Simulation summary

## Al5Ag [Pmma]
WC results
calculated E_g: 0.00 eV

## TlSe-type InGaSe2 [I4/mcm], started as P4/ncc
r2SCAN meta-GGA results
N(E) within ~0.4 eV of E_F: 0.124 states/eV per atom
relative total energy (I4/mcm phase taken as zero): -45.85 meV/atom

## Fe₃As (iron arsenide) [Pm-3n]
optB88-vdW results
formation enthalpy: 0.00 eV atom⁻¹

## FeCo₃Pd intermetallic [P1], P1 site ordering
EAM (force field) results
bulk modulus B: 166 GPa

## MnH2 [I4/mmm]
SevenNet-l3i5 (machine-learned potential) results
remark: not the ground state
atomic volume: 6.5 A^3/atom

## post-perovskite MgGeO3 [Cmcm], +0.5% biaxial strain in the (001) plane
r2SCAN meta-GGA results
atomic volume: 9.2 A^3/atom
measured: unstrained MgGeO3 (C2/c): volume 10.88 Å³/atom (293 K, diffraction)

## CoFe intermetallic [P-3m1]
PBEsol+SOC results
remark: not the ground state
magnetic moment per atom: 2.04 Bohr magnetons per atom
measured: CoFe (CsCl type (B2), Pm-3m): saturation moment per atom 2.35 μB (atomically ordered)

## AuInSn4 [I-4m2]
SevenNet-l3i5 (machine-learned potential) results
atomic volume: 26.7 A^3/atom

## CaYPd₄Si₂P₂ [P4mm], +3% [110] uniaxial strain, lateral dimensions fixed
SG4 results
N(E) within ~0.2 eV of E_F: 0.422 states/eV per atom
ΔE vs. the undeformed cell: 7.515 meV/atom
applied uniaxial stress (σ > 0 for tension): 4.809 GPa

## Nd₂FeIrO₆ (neodymium iron iridium oxide) [P4/mmm]
PET-OMat-S (machine-learned potential) results
softest optical mode frequency at q = 0 (negative if unstable): -296.7 cm^-1

## ScZr₄TiGe₄ (scandium zirconium titanium germanide) [P4/m]
LDA (VWN) results
N(E) within ~0.2 eV of E_F: 0.994 states/eV per atom

## Ir₂TiCuAl₂ intermetallic [P4mm]
PET-OMat-S (machine-learned potential) results
elastic constant C44: 108.9 GPa
isotropic Poisson ratio (VRH): 0.293
longitudinal wave speed c_L in a polycrystal: 5.005 km/s
transverse acoustic velocity v_T in polycrystalline form: 2.707 km/s
Debye temperature Θ_D from the average sound velocity: 369.8 K

## ZnCdTe2 [P-4m2], -1.5% uniaxial strain along [110]
r2SCAN meta-GGA results
lattice constant a: 4.443 angstrom
lattice parameter c: 12.84 angstrom
theoretical density: 5.676 g cm⁻³
nearest-neighbor distance averaged over all atoms: 2.722 angstrom
minimum first-shell distance around Cd: 2.815 angstrom
longest Cd bond length in the first coordination shell: 2.820 angstrom

## ordered In₀.₂₅Ga₀.₇₅S [R3m]
HSE06+D3(BJ) results
calculated E_g: 2.19 eV

## antimony selenoiodide (SbSeI) [P6₃mc]
MACE-MPA-0+D3(BJ) (machine-learned potential) results
remark: without LO-TO splitting
maximum zone-center phonon frequency (no LO-TO splitting): 210 cm^-1
measured: SbSeI (Pnma): highest zone-centre phonon 206 cm⁻¹ (film, Raman scattering)

## C8H18N2O4 [C2/m], at 4 GPa
r2SCAN+D3(BJ) results
lattice constant a: 13.18 angstrom
unit cell dimension b: 6.154 angstrom
lattice parameter c: 5.505 angstrom
theoretical density: 1.573 g cm⁻³
nearest-neighbor distance averaged over all atoms: 1.114 angstrom
minimum first-shell distance around H: 1.054 angstrom
measured: C8H18N2O4 (C2/m): a = 13.17, b = 7.182, c = 5.798 Å (single crystal, 298 K, single-crystal X-ray diffraction, on the paper's own axes)

## Ti8NiZn3 [P4/mmm]
HISS results
N(E) within ~0.4 eV of E_F: 0.509 states/eV per atom

## Sc4P3S [Cmmm], -1.6% biaxial strain in the (100) plane
vdW-DF-C09 results
N(E) within ~0.2 eV of E_F: 0.207 states/eV per atom
ΔE vs. the undeformed cell: 6.561 meV/atom
mean in-plane stress (negative in compression): -3.764 GPa

## PbZrO3 [P21/m]
r2SCAN meta-GGA results
atomic volume: 14.0 A^3/atom
measured: PbZrO3 (Pbam): volume 14.25 Å³/atom (300 K, diffraction)

## ZnSnSeTe [I-4m2]
DFT (PBEsol) results
formation enthalpy: -0.24 eV atom⁻¹

## C₄F₆ [R-3m]
OFR2 results
remark: doubtful
average electron effective mass: 4.94 m_0

## TaW₆Al intermetallic [P4/mmm]
EAM (force field) results
Voigt–Reuss–Hill shear modulus: 111.1 GPa
E_VRH: 287.6 GPa
elastic constant C11: 388.8 GPa
elastic constant C12: 146.3 GPa
elastic constant C13: 166.9 GPa
elastic constant C33: 361.3 GPa

## Hf₃Nb₃Ge₂Si [P-62m], constrained to the Ti₃Nb₃Ge₂Si lattice
DFT (PBEsol) results
589 nm reflectivity: 56.23 %
real part of the complex refractive index at 589 nm: 3.748
imaginary part of the refractive index at 589 nm: 3.422
real part of the complex refractive index at 193 nm: 1.457
imaginary part of the refractive index at 193 nm: 2.001

## SnWSSe₃ [Pm]
rVV10 results
N(E) within ~0.2 eV of E_F: 0.247 states/eV per atom